First-principles data

According to r²SCAN+rVV10, TiSiO₄ (P6₃mc) has an atomic volume of 20 A^3/atom.
According to GGA-PBEsol, Pt₂PdIrSi₄ (Pm) has an atomic volume of 15 A^3/atom.
According to r2SCAN meta-GGA, IrMoO₅ (Amm2) ((001) plane strained biaxially by +1.2%) has an atomic volume of 13 A^3/atom.
At the PBE+D3(BJ) level, AlB₅Sb₆ (Amm2) shows an atomic volume of 23 A^3/atom.
At the GGA-PBEsol level, TiNb (Cmmm) ((010) plane strained biaxially by +1%) shows an atomic volume of 17 A^3/atom.
According to PET-OMat-S (machine-learned potential), Hg₆SeTe₅ (P3m1) has an atomic volume of 36 A^3/atom.
Experiment gives LaNbO4 (C2/c) at ambient pressure a volume of 13.85 Å³/atom (diffraction). At the r2SCAN meta-GGA level, tetragonal LaNbO₄ (under 5 GPa) shows an atomic volume of 14 A^3/atom.
When SrS (Fm-3m) is measured, the volume is 27.27 Å³/atom (diffraction). According to rSCAN, rock-salt SrS (Fm-3m) has an atomic volume of 28 A^3/atom.